Simulation summary

FeIr7 (Fm-3m), at 10 GPa; SevenNet-l3i5 (machine-learned potential) (remark: not the ground state; without LO-TO splitting); highest phonon wavenumber at q = 0 (without LO–TO splitting) 203 cm^-1
CaAsPN4 (Cc); r²SCAN (remark: without LO-TO splitting); highest phonon wavenumber at q = 0 (without LO–TO splitting) 1058 cm^-1
NaAuBaTeSe (P2), -0.8% uniaxial strain along [010]; r²SCAN (remark: without LO-TO splitting); highest phonon wavenumber at q = 0 (without LO–TO splitting) 223 cm^-1
GaAl4N5 (Immm), ε_[010] = -3%, uniaxial; r²SCAN (remark: without LO-TO splitting); highest phonon wavenumber at q = 0 (without LO–TO splitting) 789 cm^-1
TiNb5 (C2/m); GGA-PBEsol (remark: without LO-TO splitting); highest phonon wavenumber at q = 0 (without LO–TO splitting) 210 cm^-1
germanium disulfide (GeS2) (I-42d), (110) in-plane biaxial strain of -1.2%; HISS (remark: without LO-TO splitting); highest phonon wavenumber at q = 0 (without LO–TO splitting) 435 cm^-1
3R-niobium diselenide; GFN1-xTB (tight binding) (remark: doubtful: it relaxed to a cell whose proportions differ from the given one's by over 8%; without LO-TO splitting); highest phonon wavenumber at q = 0 (without LO–TO splitting) 266 cm^-1
TiNiSi4 (R-3m), ε_[11-20] = -1.5%, uniaxial; GGA-PBEsol (remark: without LO-TO splitting); highest phonon wavenumber at q = 0 (without LO–TO splitting) 419 cm^-1
1T-PdSe2 (P-3m1); HSE06+D3(BJ) (remark: without LO-TO splitting); highest phonon wavenumber at q = 0 (without LO–TO splitting) 251 cm^-1; vs experimental value: PdSe2 (orthorhombic puckered pentagonal layered, Pbca): highest zone-centre phonon 271.5 cm⁻¹ (300 K, Raman)
Rb2PdH6 (Fm-3m); PET-OMAD-S (machine-learned potential) (remark: without LO-TO splitting); highest phonon wavenumber at q = 0 (without LO–TO splitting) 1960 cm^-1
HfTi2Te6 (P-31m); r2SCAN+D3(BJ) (remark: without LO-TO splitting); highest phonon wavenumber at q = 0 (without LO–TO splitting) 251 cm^-1
SrZrF6 (Cmme); r²SCAN (remark: without LO-TO splitting); highest phonon wavenumber at q = 0 (without LO–TO splitting) 572 cm^-1
SrOs2O6 (P-31m), +1.5% biaxial strain in (0001), no Poisson relaxation; GGA-PBEsol (remark: without LO-TO splitting); highest phonon wavenumber at q = 0 (without LO–TO splitting) 652 cm^-1
B3N2Sb (P-4m2); HSE (remark: without LO-TO splitting); highest phonon wavenumber at q = 0 (without LO–TO splitting) 1159 cm^-1
CaNi2Cd (R-3m), keeping the BaNi2Cd lattice; HSE (remark: without LO-TO splitting); highest phonon wavenumber at q = 0 (without LO–TO splitting) 209 cm^-1
BaMgAg2Al2 (P-3m1); HSE (remark: without LO-TO splitting); highest phonon wavenumber at q = 0 (without LO–TO splitting) 259 cm^-1